{"compound": "rhombohedral In₂SSeTe", "space_group": "R3m", "method": "PBE+D3(BJ)", "volume [Å³ per atom]": 25}
{"compound": "orthorhombic BaCa₂Ti₃O₉", "space_group": "Cmmm", "system": "pressure: 6 GPa", "method": "PBE", "volume [Å³ per atom]": 12}
{"compound": "trigonal ordered WS₀.₇₅Se₁.₂₅", "space_group": "P3m1", "system": "under biaxial strain of +2% in the (0001) plane", "method": "GFN1-xTB (tight binding)", "volume [Å³ per atom]": 19}
{"compound": "cubic Si₇C", "space_group": "P4̄3m", "method": "SCAN", "volume [Å³ per atom]": 17}
{"compound": "orthorhombic tetratantalum hafnium pentacarbide", "space_group": "Immm", "system": "under uniaxial strain of +0.5% in the [001] direction", "method": "r²SCAN", "volume [Å³ per atom]": 11}
{"compound": "ZnCdO2", "space_group": "P4/mmm", "method": "PBEsol", "volume [Å³ per atom]": 11}
{"compound": "tetragonal hafnium germanate", "space_group": "P4̄2₁m", "method": "PBE", "volume [Å³ per atom]": 11, "experiment": "HfGeO4 (I41/a): volume = 10.34 Å³/atom (diffraction)"}
{"compound": "monoclinic ordered W₀.₅Mo₀.₅N", "space_group": "Cc", "system": "under biaxial strain of -2% in the (001) plane", "method": "r²SCAN", "volume [Å³ per atom]": 10}
{"compound": "monoclinic HfSiC₂", "space_group": "Pm", "method": "LDA", "volume [Å³ per atom]": 12}
{"compound": "rhombohedral CoNiSi₂As₂", "space_group": "R3m", "method": "LDA", "volume [Å³ per atom]": 14}
{"compound": "rhombohedral GaAlNSb", "space_group": "R3m", "method": "PET-OMat-S (machine-learned potential)", "volume [Å³ per atom]": 18}
{"compound": "monoclinic HfO2", "space_group": "P21/c", "system": "+1% biaxial strain in the (010) plane", "method": "PBEsol", "volume [Å³ per atom]": 12, "experiment": "unstrained HfO2 (P21/c): volume = 11.53 Å³/atom (diffraction)"}
{"compound": "tetragonal Ca₂ZrSnO₆", "space_group": "P4/mmm", "method": "MACE-MPA-0 (machine-learned potential)", "volume [Å³ per atom]": 14}
{"compound": "monoclinic InGa₅N₆", "space_group": "Cm", "system": "under uniaxial strain of +2% in the [100] direction", "method": "MACE-MPA-0 (machine-learned potential)", "volume [Å³ per atom]": 12}
{"compound": "orthorhombic NiPt", "space_group": "Imm2", "method": "MACE-MPA-0 (machine-learned potential)", "volume [Å³ per atom]": 13}
{"compound": "4H-SiC", "space_group": "P63mc", "system": "+0.8% biaxial strain in the (11-20) plane", "method": "PBEsol", "volume [Å³ per atom]": 11, "experiment": "unstrained SiC (27-layer polytype, R3m): volume = 10.34 Å³/atom (diffraction)"}
{"compound": "orthorhombic cadmium metastannate", "space_group": "Pnma", "method": "PBE", "volume [Å³ per atom]": 13}
{"compound": "tetragonal Sr₂RuNbO₆", "space_group": "P4/mmm", "method": "PBEsol", "volume [Å³ per atom]": 12}
{"compound": "orthorhombic Tl₅RbCl₅Br", "space_group": "Pmmm", "method": "PBE", "volume [Å³ per atom]": 36}
{"compound": "PbSn", "space_group": "R-3m", "system": "-1.5% biaxial strain in the (10-10) plane", "method": "PBE", "volume [Å³ per atom]": 30}
{"compound": "tetragonal KLaSn₂O₆", "space_group": "P4/mmm", "system": "initial space group P4/mmm", "method": "PBEsol+D3", "volume [Å³ per atom]": 14}
{"compound": "monoclinic ZrTiNb₄N₆", "space_group": "C2", "system": "under biaxial strain of +0.8% in the (001) plane", "method": "PBEsol", "volume [Å³ per atom]": 11}
{"compound": "bcc molybdenum", "method": "PBEsol", "volume [Å³ per atom]": 15, "experiment": "volume = 15.59 Å³/atom (diffraction)"}
{"compound": "monoclinic Mg₃Cu₅O₈", "space_group": "Pm", "method": "SevenNet-0 (machine-learned potential)", "volume [Å³ per atom]": 12}
{"compound": "rhombohedral Li₄PCl", "space_group": "R3̄m", "system": "under biaxial strain of -4.5% in the (0001) plane", "method": "vdW-DF-cx", "volume [Å³ per atom]": 17}
{"compound": "hexagonal ordered Mg₀.₅Zn₀.₅", "space_group": "P6̄m2", "method": "PBEsol", "volume [Å³ per atom]": 17}
{"compound": "rocksalt zirconium nitride", "method": "BLYP", "volume [Å³ per atom]": 13, "experiment": "volume = 11.99 Å³/atom (diffraction)"}
{"compound": "monoclinic Ta₂WCN₂", "space_group": "Pm", "system": "under biaxial strain of -2.4% in the (010) plane", "method": "PBE", "volume [Å³ per atom]": 11}
{"compound": "wurtzite gallium nitride", "space_group": "P6₃mc", "method": "PET-MAD-S 1.6+D3(BJ) (machine-learned potential)", "volume [Å³ per atom]": 11, "experiment": "volume = 11.52 Å³/atom (diffraction)"}
{"compound": "orthorhombic barium hydride", "system": "under uniaxial strain of +2.4% in the [100] direction", "method": "optB88-vdW", "volume [Å³ per atom]": 19, "experiment": "unstrained BaH2 (Pnma): volume = 18.54 Å³/atom (diffraction)"}
{"compound": "tetragonal KCuH₃", "space_group": "I4/mcm", "system": "under uniaxial strain of +2.4% in the [110] direction", "method": "r²SCAN", "remark": "doubtful", "volume [Å³ per atom]": 12}
{"compound": "TiHfCN", "space_group": "P4/mmm", "system": "+1% biaxial strain in the (001) plane", "method": "PET-MAD-S 1.6 (machine-learned potential)", "volume [Å³ per atom]": 11}